Computed values

Compound & Symmetry & System & Method & Remark & Result & observed \\
\hline
Al2IrFe & Fm-3m & (110)-oriented surface, thickness t = 8.3 Å & DFT-PBEsol & - & surface energy γ 2.39 J/m2 & - \\
magnesium monoxide (MgO) & - & (001)-oriented surface, thickness t = 6.3 Å & DFT-r2SCAN & - & theoretical bandgap energy 4.15 eV & bulk MgO (Fm-3m): band gap = 7.8 eV \\
CdSrSbF & P4/nmm & - & PET-MAD-S 1.6 (machine-learned potential) & - & bulk modulus 48 GPa & - \\
Fe3Si & Fm-3m & - & DFT-PBE & - & average Fermi velocity 2.846 10⁵ m/s; maximum atom-resolved spin moment 2.586 μ_B & ordered moment = 2.4 μB (for Fe) \\
ordered In0.25Ga0.75Sb0.25P0.75 & R3m & - & DFT-PBE & - & average volume per atom 24.3 Å^3/atom & - \\
InAlN2 & P3m1 & (11-20) surface, 9.9 Å film & HSE06@PBE & - & theoretical bandgap energy 2.07 eV & Al0.5In0.5N (alloy, wurtzite, P63mc): optical gap = 2.56 eV (film, sputtered on sapphire, degenerate n-type 10^20-10^21 cm-3, Burstein-Moss shifted) \\
B2NP & R3m & neutral B-on-P antisite defect (B(P)), 52-atom simulation cell, with respect to the elemental phases & SevenNet-l3i5 (machine-learned potential) & doubtful: it relaxed to a cell whose proportions differ from the given one's by over 8% & E_form 0.09 eV & - \\
W2Mo5 & C2/m & - & DFT-PBE & - & electronic density of states near the Fermi level (within about 0.2 eV) 0.598 states/eV per atom & - \\